{"formula": "L12 PtNi3", "sg": "Pm-3m, No. 221", "case": "(111) facet, thickness t = 8.4 Å", "xc": "WC", "net spin moment [μ_B/atom]": 0.63}
{"formula": "TaNbCN", "sg": "R3m", "xc": "DFT (PBEsol)", "lattice constant a [angstrom]": 3.123, "c lattice constant [angstrom]": 15.36, "crystal density [g/cm^3]": 11.51, "average nearest-neighbor distance [angstrom]": 2.178, "minimum atomic pair distance r_min [angstrom]": 2.153}
{"formula": "MgSn2GeO4", "sg": "Pm", "case": "sheet, 1 layer", "xc": "rVV10", "formation energy per atom [eV per atom]": -1.53}
{"formula": "rock-salt niobium carbide", "sg": "Fm-3m, No. 225", "experiment": "formation enthalpy -33.7 kcal/mol (B1, 298 K)", "xc": "r2SCAN meta-GGA", "remark": "doubtful: it includes the strain energy of another functional's geometry", "formation energy per atom [eV per atom]": -0.70}
{"formula": "CaCdSi2O6", "sg": "C2/c, No. 15", "case": "neutral Cd on the Ca site, 40-atom simulation cell", "xc": "B3LYP", "calculated largest spacing between adjacent energy levels near the Fermi level [eV]": 5.283, "calculated energy gap between occupied and unoccupied states [eV]": 5.283}
{"formula": "paraguanajuatite (bismuth selenide)", "case": "freestanding sheet, 2-layer-thick film", "xc": "PBE+D3(BJ)", "average nearest-neighbor distance [angstrom]": 2.903, "vertical height h between the lowest and highest atoms [angstrom]": 16.52, "avg. interlayer spacing [angstrom]": 9.504}
{"formula": "BaSrTi2O6 (BST50)", "sg": "P4mm, No. 99", "case": "neutral Ti-site vacancy (6-fold site), 40-atom simulation cell", "xc": "LAK", "remark": "doubtful", "total spin moment per cell [Bohr magnetons]": 4}
{"formula": "zinc-blende InAs", "sg": "F-43m", "case": "(110) surface, 6.6 Å film", "experiment": "surface energy 0.43 J/m² (single crystal, (110) face, indentation)", "xc": "RPBE", "remark": "doubtful: it includes the strain energy of another functional's geometry", "surface energy σ [J/m2]": 0.38}
{"formula": "MgZn2O3", "sg": "R3, No. 146", "case": "neutral Mg-site vacancy (site 1 of 2), 24-atom supercell, referenced to the pure elements", "xc": "r2SCAN+D3(BJ)", "remark": "doubtful: it includes the strain energy of another functional's geometry", "E_f [eV]": 9.04}
{"formula": "Ga2AlAs2Sb", "sg": "P3m1, No. 156", "case": "(11-20) facet, thickness t = 8.3 Å", "xc": "DFT (PBE)", "VBM depth below vacuum [eV]": 4.91}
{"formula": "ZrGeO4", "sg": "F222", "case": "N substituting for O (3-fold site), under +1.5% of biaxial strain in the (110) plane (on the ordered crystal's own axes), 1 in 20", "xc": "SevenNet-0 (machine-learned potential)", "ΔE_sub [eV]": 4.81}
{"formula": "SnSe2 (tin diselenide)", "sg": "I-42d, No. 122", "case": "(110) facet, thickness t = 22.3 Å", "experiment": "SnSe2 (P-3m1): electron affinity 5.18 eV (n-type)", "xc": "r2SCAN meta-GGA", "CBM depth below vacuum [eV]": 4.85}
{"formula": "HfZrO4 (HZO)", "sg": "Cmmm, No. 65", "case": "(100) facet, thickness t = 10.2 Å", "xc": "r2SCAN meta-GGA", "CBM depth below vacuum [eV]": 4.29}
{"formula": "half-Heusler TiPtGe", "case": "neutral Ge on the Pt site, 24-atom simulation cell", "xc": "LAK", "total spin moment per cell [Bohr magnetons]": 4, "maximum site-projected spin moment [Bohr magnetons]": 0.730}
{"formula": "Cs2TeCl6 (cesium tellurium chloride)", "sg": "Fm-3m, No. 225", "case": "(111) facet, thickness t = 17.4 Å", "experiment": "bulk Cs2TeCl6 (Fm-3m): optical gap 2.51 eV (powder, optical absorption edge)", "xc": "HSE06@PBE", "calculated E_g [eV]": 3.25}
{"formula": "SnSi3C4", "sg": "P-43m, No. 215", "case": "substitutional P impurity at the Si site, 1-in-12 replacement", "xc": "PBE+D3(BJ)", "calculated largest spacing between adjacent energy levels near the Fermi level [eV]": 1.754, "calculated energy gap between occupied and unoccupied states [eV]": 0.000}
{"formula": "Ag3Al4", "sg": "I4/mmm, No. 139", "case": "substitutional B impurity at the Al site (next to 4 Ag and 8 Al), 1-in-20 replacement", "xc": "DFT (PBEsol)", "ΔE_sub [eV]": 2.01}
{"formula": "cubic gallium phosphide", "case": "substitutional Se impurity at the P site, 6.25% Se doping", "xc": "DFT (PBE)", "lattice constant a [angstrom]": 5.537, "avg. dopant–NN distance (4 neighbors) [angstrom]": 2.564, "volume change per atom [%]": 1.840}
{"formula": "θ-tantalum nitride", "case": "(11-20) facet, thickness t = 8.9 Å", "experiment": "TaN (phase not stated): work function 4.3 eV (film, approximate, gate metal)", "xc": "r2SCAN meta-GGA", "workfunction [eV]": 4.58}
{"formula": "WReO6", "sg": "P4/mmm", "case": "neutral Cu interstitial, 32-atom cell", "xc": "DFT (PBE)", "greatest distance moved by any host atom [angstrom]": 0.034}
{"formula": "ZrSeTe", "sg": "P3m1, No. 156", "case": "freestanding sheet, number of layers: 1", "xc": "SevenNet-0 (machine-learned potential)", "remark": "doubtful: it includes the strain energy of another functional's geometry", "formation energy per atom [eV per atom]": -1.11}
{"formula": "vacancy-ordered double perovskite cesium hexachlorotungstate(IV)", "case": "(110) facet, thickness t = 7.2 Å", "xc": "r2SCAN meta-GGA", "surface energy σ [J/m2]": 0.13}
{"formula": "Sn2SeTe", "sg": "R-3m, No. 166", "case": "(11-20) facet, thickness t = 8.8 Å", "xc": "HSE03", "CBM depth below vacuum [eV]": 3.82}
{"formula": "GeSiO4", "sg": "P21", "case": "neutral O vacancy (site 1 of 4), 24-atom cell, from the pure elements", "xc": "DFT (PBEsol)", "remark": "doubtful", "E_f [eV]": 5.07}
{"formula": "Cd4Zn2S3Se3", "sg": "P3m1, No. 156", "case": "neutral Zn interstitial, 36-atom simulation cell", "xc": "DFT (PBE)", "greatest distance moved by any host atom [angstrom]": 0.106}
{"formula": "Ti2CN", "sg": "P4/mmm", "xc": "DFT-LDA", "electronic DOS in a window of about ±0.4 eV centered on the Fermi energy [states/eV per atom]": 0.317}
{"formula": "FeSi", "case": "(001) film, about 9 Å thick, with Pd for the outermost Fe", "xc": "DFT (PBEsol)", "remark": "doubtful", "CBM depth below vacuum [eV]": 4.56}
{"formula": "CrFeTe2", "sg": "P-3m1, No. 164", "case": "(10-10) facet, thickness t = 6.9 Å", "xc": "DFT (PBE)", "electronic DOS in a window of about ±0.2 eV centered on the Fermi energy [states/eV per atom]": 0.889, "spin polarization near E_F [%]": -50.82, "maximum site-projected spin moment [Bohr magnetons]": 3.285}
{"formula": "HfO2", "sg": "Pca21", "case": "(100) surface, 10.4 Å film", "xc": "r2SCAN meta-GGA", "remark": "doubtful: a label or description may not fit the structure that was computed", "VBM depth below vacuum [eV]": 7.50}
{"formula": "Ge7Sn", "sg": "P3m1, No. 156", "case": "substitutional As impurity at the Ge site (site 6 of 7), 1-in-28 replacement", "xc": "DFT (PBE)", "calculated energy gap between occupied and unoccupied states [eV]": 0.000}
{"formula": "Na3Li3Sb2", "sg": "P3m1, No. 156", "case": "(11-20) facet, thickness t = 10.1 Å", "xc": "PBE+D3", "remark": "doubtful: it includes the strain energy of another functional's geometry", "surface energy σ [J/m2]": 0.46}
{"formula": "monoclinic InSe", "sg": "C2/m", "case": "sheet, 2 layers", "experiment": "InSe (R3m): band gap 1.62 eV (nanostructure, 4 layers, 300 K, Photoluminescence)", "xc": "r2SCAN+D3(BJ)", "calculated E_g [eV]": 1.85}